When a (11-20)-oriented surface of titanium molybdenum nitride (TiMoN2) (P-6m2) (4.3 Å thin film) is calculated with PBE, the average DOS within approximately ±0.2 eV of the Fermi level is 0.661 states/eV per atom.
When a (110)-oriented surface of indium monophosphide (InP) (16.6 Å thin film) is calculated with LDA, the valence band maximum below the vacuum level is 5.28 eV. When it is measured, the ionisation energy is 5.69 eV (zincblende, (110) face, 300 K, photoemission).
When a Li substitutional on Mg in C15b MgCu4Sn (1-in-4 replacement) is calculated with PBE (remark: doubtful), the average DOS within approximately ±0.4 eV of the Fermi level is 0.247 states/eV per atom.
When a (100)-oriented surface of rhodium telluride (Rh3Te2) (Cmcm) (5.5 Å thin film) is calculated with PBE (remark: doubtful: it includes the strain energy of another functional's geometry), the surface energy γ is 0.76 J/m2.
We ran LDA on the (11-20) surface of In2NP (P3m1) (3.9 Å film) and found that its theoretical smallest valence-to-conduction band gap at the same k-point is 1.533 eV.
We ran PBE+D3(BJ) on an isolated sheet of titanium chromium iodide (TiCrI6) (R3) (3-layer slab) and found that its maximum site-projected spin moment is 3.074 Bohr magnetons.
We ran PBEsol on a Bi substitutional on Ge (next to 4 Ge) in Ge2Si (Imma) (1-in-20 replacement) and found that its a-axis length is 3.985 Å, its unit-cell parameter b is 3.984 Å, its c lattice constant is 16.96 Å, its average distance from the impurity site to the 4 nearest atoms is 2.701 Å and its lattice volume change on a per-atom basis is 2.327 %.
When a (110)-oriented zirconium nickel stannide half-Heusler surface (4.3 Å thin film) is calculated with LDA, the electron affinity is 4.13 eV.
We ran optB86b-vdW on a Pt substitutional on Na in sodium acid fluoride (NaHF2) (R-3m) (1-in-8 replacement) and found that its M_tot per cell is 1 Bohr magnetons and its maximum site-projected spin moment is 0.830 Bohr magnetons.
When ordered Mg0.8Zn0.1Cd0.1O (C2/m) is calculated with PBEsol, the conduction-band effective mass is 0.32 m_e.
When the (110) surface of HfVO4 (I41md) (4.7 Å film) is calculated with r2SCAN, the valence band maximum below the vacuum level is 5.15 eV.
We ran PBE on a P substitutional on O (site 1 of 3) in ditantalum pentoxide (Ta2O5) (Cmmm) (P doping level: 10%) (remark: doubtful) and found that its M_tot per cell is 0.150 Bohr magnetons and its maximum site-projected spin moment is 0.017 Bohr magnetons.
When rutile-type zirconium(IV) oxide is calculated with r2SCAN, the formation enthalpy is -3.74 eV atom⁻¹. Experimentally, ZrO2 (phase not stated) has a formation enthalpy of -266 kcal/mol.
We ran PBE on an I substitutional on Se in a sheet of ordered AlSe0.5S0.5 (1-in-9 replacement) (remark: doubtful: it includes the strain energy of another functional's geometry) and found that its ΔE_sub is 1.79 eV.
When a (10-10)-oriented surface of aluminium nitride (AlN) (10.8 Å thin film) is calculated with r2SCAN, the theoretical band gap Eg is 3.18 eV. Measurements on bulk AlN (adamantine, P63mc) find a band gap of 6.2 eV (300 K).
We ran HSE06@PBE on a (100)-oriented wurtzite-derived magnesium germanium nitride surface (13.7 Å thin film) and found that its theoretical band gap Eg is 2.70 eV. Experiment gives MgGeN2 (Pna21) a band gap of 4.28 eV (film, optical transmittance).
We ran PBE on CeZrO2S2 (R3m) and found that its theoretical widest band gap in the vicinity of the Fermi level is 0.682 eV and its theoretical energy separation between the highest filled and lowest empty states is 0.682 eV.
We ran PBE on a (11-20)-oriented NiAs-type PtPb surface (4.3 Å thin film) and found that its average DOS within approximately ±0.4 eV of the Fermi level is 0.412 states/eV per atom.
We ran PBE+D3 on a neutral Te vacancy in In2Ga2Se3Te (P3m1) (32-atom cell, from the pure elements) (remark: doubtful: it includes the strain energy of another functional's geometry) and found that its formation energy E_f is 0.79 eV.
We ran HSE06@PBE on a (010)-oriented Cd3SSe2 surface (Imm2) (12.7 Å thin film) and found that its theoretical band gap Eg is 2.05 eV.
When the (100) surface of In3GaTe4 (I-42m) (12.3 Å film) is calculated with r2SCAN (remark: doubtful: it includes the strain energy of another functional's geometry), the surface energy γ is 0.13 J/m2.
We ran PBEsol on Ge substituting for P in hexagonal Na3P (P63/mmc) (1 in 6) and found that its ΔE_sub is 1.75 eV.
We ran SevenNet-l3i5 (machine-learned potential) on a Ga substitutional on Al (11-fold site) in scandium tantalum aluminum nitride (Sc3Ta3Al2N2) (Amm2) (1-in-6 replacement) and found that its ΔE_sub is -0.35 eV.
We ran PBE on the (010) surface of NbVO5 (Cm) (3.7 Å film) (remark: doubtful: it includes the strain energy of another functional's geometry) and found that its surface energy γ is 0.47 J/m2.